Task: estimate the r2SCAN+rVV10 result for PbLaSe3 (space group No. 14).
Answer: formation energy -1.24 eV per atom

Task: estimate the r²SCAN result for Li (space group No. 229).
Answer: volume 21.0 Å³/atom
Measurements on Li (Im-3m) find a volume of 21.61 Å³/atom (293 K, diffraction).